1. AsB3O6 (space group No. 5): r2SCAN atomic volume 10.7 A^3/atom
2. GaBAs2 (space group No. 156), (0001) in-plane biaxial strain of +2.4%: r2SCAN atomic volume 18.9 A^3/atom
3. Al4NAs2Sb (space group No. 82): PBEsol atomic volume 20.1 A^3/atom
4. SrPtTe (space group No. 109): PET-OMat-S (machine-learned potential) atomic volume 27.5 A^3/atom
5. YHfNi (space group No. 129): PBEsol atomic volume 20.9 A^3/atom
6. Nb2NiAl3 (space group No. 166): r2SCAN atomic volume 14.8 A^3/atom
7. HHgOF (space group No. 62): r2SCAN atomic volume 13.1 A^3/atom [measured: HHgOF (P212121): volume 12.59 Å³/atom (diffraction)]
8. GaAl3N3As (space group P3m1): HSE06 atomic volume 13.1 A^3/atom
9. In5N2P2As (space group R3m): PET-MAD-S 1.6 (machine-learned potential) atomic volume 21.8 A^3/atom
10. Hf3Rh6Zn2Ga (space group No. 71): PET-OMAD-S (machine-learned potential) atomic volume 14.9 A^3/atom
11. Li3N (space group No. 221): r2SCAN atomic volume 14.4 A^3/atom [measured: Li3N (P6/mmm): volume 11.36 Å³/atom (diffraction)]
12. Ga3NAs2 (space group P3m1), at 3 GPa: PBEsol atomic volume 18.1 A^3/atom
13. quaternary Heusler MnCoNiSn: r2SCAN atomic volume 13.8 A^3/atom
14. AgCuZnGeTe4 (space group No. 82), (001) in-plane biaxial strain of +1.5%: MACE-MPA-0 (machine-learned potential) atomic volume 30.3 A^3/atom
15. RbYS2 (space group No. 194): r2SCAN atomic volume 27.4 A^3/atom [measured: RbYS2 (R-3m): volume 26.95 Å³/atom (302 K, diffraction)]
16. RbNaAg2Se2 (space group No. 164): WC atomic volume 24.8 A^3/atom
17. NbMoCr2C2 (space group No. 99): HSE06 atomic volume 11.0 A^3/atom
18. AlHBr (space group Immm): PBEsol atomic volume 21.4 A^3/atom
19. NaRb2TeF (space group No. 123): SevenNet-l3i5 (machine-learned potential) atomic volume 30.9 A^3/atom
20. ZrRhPdPt (space group No. 47): r2SCAN+SOC atomic volume 15.8 A^3/atom
21. MnFe2CuN (space group No. 123): r2SCAN atomic volume 11.3 A^3/atom
22. PdCu4Sb (space group No. 216): HSE06 atomic volume 14.1 A^3/atom
23. Ti4BN3 (space group No. 166): GFN1-xTB (tight binding) atomic volume 9.6 A^3/atom
24. zinc-blende ZnSe (space group F-43m), +2.25% uniaxial strain along [110]: LDA+U atomic volume 21.4 A^3/atom [measured: unstrained ZnSe (F-43m): volume 22.55 Å³/atom (diffraction)]